LAK run on ferberite (ferrous tungstate), (001)-layered antiferromagnetic order finished: largest spin moment on one atom = 3.767 μB; vs experiment: FeWO4 (P2/c): ordered moment 4.75 μB (for Fe, 30 K, neutron powder diffraction)